formula, symmetry, system, measured, method, remark, result
Y2FeC, "Immm, no. 71", no spin, -, GAM, -, calculated band gap 0.00 eV
CrGeO3, "Pmma, no. 51", spins ferromagnetic, -, DFT-LDA, -, volume 11.6 Å³ per atom
WCrSi4C6, "P3m1, no. 156", -, -, SevenNet-0 (machine-learned potential), without LO-TO splitting, highest zone-center phonon 824 cm⁻¹
AgAuCl4, "C2/m, no. 12", -, -, PBE0-1/3, -, onset of strong absorption (10 per μm) 3.302 eV; reflectance at 589 nm 12.91 %; refractive index at 589 nm 2.122; extinction coefficient at 589 nm 0.000; refractive index at 193 nm 1.828; extinction coefficient at 193 nm 0.893
trigonal BaSi2, "P-3m1, no. 164", -, volume 25.20 Å³/atom (diffraction), SevenNet-l3i5 (machine-learned potential), -, volume 25.9 Å³ per atom
Ba4AsTe2I, I4/mmm, -, -, HSE06 hybrid DFT, doubtful: it includes the strain energy of another functional's geometry, formation energy -1.85 eV per atom
CaIn2Sb, "P4/mmm, no. 123", at 4.5 GPa, -, r2SCAN meta-GGA, -, calculated band gap 0.00 eV
RuFe2AlC, "P4/mmm, no. 123", -, -, optPBE-vdW, -, density of states within about 0.2 eV of the Fermi level 0.821 states/eV per atom; spin polarisation near the Fermi level -62.84 %; largest spin moment on one atom 1.552 μB; magnetocrystalline anisotropy (positive for an easy axis) -0.076 meV/atom; magnetocrystalline anisotropy per volume (positive for an easy axis) -1.044 MJ/m³; orbital moment of the most magnetic element 0.023 μB